tetragonal LaFeAl$_5$ in P4/mmm
functional: r²SCAN
width of hyperbolic range: 0.00 eV
mean interband ε2 from 800 to 2500 nm: 40

tetragonal Sc$_2$Pt$_9$Sb in P4/mmm
functional: r²SCAN
mean Bader basin volume (Sc): 9.1 Å³
mean Bader basin volume (Pt): 17.7 Å³
mean Bader basin volume (Sb): 15.1 Å³

orthorhombic ordered Hf$_{0.5}$Zr$_{0.5}$V$_2$ in F222
functional: r²SCAN
states at the Fermi level: 1.10 per eV per atom

K3Ta2S11 in C2/c
functional: r2SCAN+rVV10
volume: 25.8 Å³/atom
experimental value: volume = 25.98 Å³/atom (diffraction)

hexagonal Ta$_4$C$_2$PS in P$\bar{6}$m2
functional: r²SCAN
mean Bader basin volume (Ta): 12.1 Å³
mean Bader basin volume (C): 11.5 Å³
mean Bader basin volume (P): 18.4 Å³
mean Bader basin volume (S): 18.9 Å³

wurtzite GaAs in P63mc
functional: HSE06
calculated band gap: 1.35 eV
experimental value: GaAs (phase not stated): band gap = 1.4 eV (cesiated surface)

tetragonal MnPd$_4$Au$_4$ in I4/mmm
functional: r²SCAN
electrons per atom (filled shells, Mn 3d): 5.4
band centre from the Fermi level (filled shells, Mn 3d): -3.27 eV
electrons per atom (filled shells, Pd 4d): 9.4
band centre from the Fermi level (filled shells, Pd 4d): -2.23 eV
electrons per atom (filled shells, Au 5d): 9.7
band centre from the Fermi level (filled shells, Au 5d): -4.37 eV

monoclinic SrLaTcN$_4$ in P2$_1$/m
functional: HSE06
calculated least direct gap: 2.87 eV
calculated band gap with spin-orbit coupling: 2.85 eV